First-principles data

Q: What does r2SCAN give for trigonal BaPt(AsO4)2 [P-3] (remark: without LO-TO splitting)?
A: The highest zone-center phonon frequency is 893 cm-1.

Task: estimate the r2SCAN result for AgCuGa2O4 [P-6m2] (remark: without LO-TO splitting).
Answer: highest zone-center phonon frequency 740 cm-1

Q: What does r2SCAN give for CsGaUO2(PO4)2 [P-1] (remark: without LO-TO splitting)?
A: The highest zone-center phonon frequency is 1163 cm-1.

Task: estimate the r²SCAN+U result for rhombohedral FePdF6 [R-3] (remark: without LO-TO splitting).
Answer: highest zone-center phonon frequency 577 cm-1

Q: What does r2SCAN give for KAl(CO3)2 [R-3] (remark: without LO-TO splitting)?
A: The highest zone-center phonon frequency is 1452 cm-1.

Task: estimate the r2SCAN result for hexagonal Ca2Sn3O8 [P63mc] (remark: without LO-TO splitting).
Answer: highest zone-center phonon frequency 652 cm-1

Task: estimate the r2SCAN result for orthorhombic AgCrSnS3 [Cmcm] (remark: without LO-TO splitting).
Answer: highest zone-center phonon frequency 351 cm-1

Q: What does r²SCAN+U give for MnSnTeO6 [P321] (remark: without LO-TO splitting)?
A: The highest zone-center phonon frequency is 772 cm-1.

Task: estimate the r²SCAN+rVV10 result for BaAgSb [P-6m2] (remark: without LO-TO splitting).
Answer: highest zone-center phonon frequency 150 cm-1

Q: What does r²SCAN+rVV10 give for monoclinic AgCd2InS4 [Cm] (remark: without LO-TO splitting)?
A: The highest zone-center phonon frequency is 329 cm-1.

Task: estimate the r2SCAN result for CaBi2O4 [C2/c] (remark: without LO-TO splitting).
Answer: highest zone-center phonon frequency 653 cm-1

Task: estimate the r2SCAN result for monoclinic Zn2MnPd2O8 [C2/m] (remark: without LO-TO splitting).
Answer: highest zone-center phonon frequency 678 cm-1

Task: estimate the r²SCAN+rVV10 result for rhombohedral CrSiSe3 [R-3] (remark: without LO-TO splitting).
Answer: highest zone-center phonon frequency 576 cm-1

Task: estimate the r²SCAN+rVV10 result for tetragonal Rb5CuO2Te [P4/mmm] (remark: without LO-TO splitting).
Answer: highest zone-center phonon frequency 628 cm-1

Task: estimate the r²SCAN+rVV10 result for monoclinic Ba2Ag2NpS5 [C2/m] (remark: without LO-TO splitting).
Answer: highest zone-center phonon frequency 310 cm-1

Q: What does r2SCAN give for pyrite-type PtO2 (remark: has imaginary modes; without LO-TO splitting)?
A: The highest zone-center phonon frequency is 703 cm-1.
As measured, PtO2 (α, P-3m1) has a highest zone-centre phonon of 560 cm⁻¹ (Eg, highest of Raman-active modes only, Raman scattering).

Task: estimate the r2SCAN result for KNaS2O7 [P-1] (remark: without LO-TO splitting).
Answer: highest zone-center phonon frequency 1311 cm-1

Task: estimate the r²SCAN+rVV10 result for monoclinic BaAgScTe3 [P21/m] (remark: without LO-TO splitting).
Answer: highest zone-center phonon frequency 226 cm-1

Task: estimate the r2SCAN result for orthorhombic NaLi2AsO4 [Pmn21] (remark: without LO-TO splitting).
Answer: highest zone-center phonon frequency 856 cm-1

Q: What does r²SCAN+U give for trigonal MnIn(BF4)2 [P-3m1] (remark: has imaginary modes; without LO-TO splitting)?
A: The highest zone-center phonon frequency is 1136 cm-1.

Task: estimate the r²SCAN+rVV10 result for monoclinic SnGeO3 [P21/c] (remark: has imaginary modes; without LO-TO splitting).
Answer: highest zone-center phonon frequency 816 cm-1

Task: estimate the r²SCAN+rVV10 result for rhombohedral SnS2 [R-3m] (remark: without LO-TO splitting).
Answer: highest zone-center phonon frequency 362 cm-1
Measurements on SnS2 (P-3m1) find a highest zone-centre phonon of 339 cm⁻¹ (single crystal, room-temperature far-infrared reflectivity).

Task: estimate the r²SCAN+rVV10 result for orthorhombic Cs3SbO4 [Pnma] (remark: without LO-TO splitting).
Answer: highest zone-center phonon frequency 729 cm-1

Task: estimate the r2SCAN result for Zn5Se4S [P3m1] (remark: without LO-TO splitting).
Answer: highest zone-center phonon frequency 330 cm-1